formula & symmetry & functional & result & measured \\
\hline
body-centered cubic Pd & - & DFT (PBE) & volume 15 Å³ per atom & Pd (Fm-3m): volume = 14.75 Å³/atom (diffraction) \\
WNbCSi & R3m, #160 & DFT (PBE) & electronic density of states near the Fermi level (within about 0.2 eV) 0.794 states/eV per atom; Fermi-surface average of v$_{F}$ 3.881 10⁵ m/s & - \\
ZrNb$_{3}$Si$_{2}$Ge$_{2}$ & Pmm2, #25 & optB88-vdW & electronic density of states near the Fermi level (within about 0.2 eV) 0.509 states/eV per atom & - \\
TiTaNbMo$_{3}$ & Cmm2, #35 & DFT-LDA & volume 16 Å³ per atom & - \\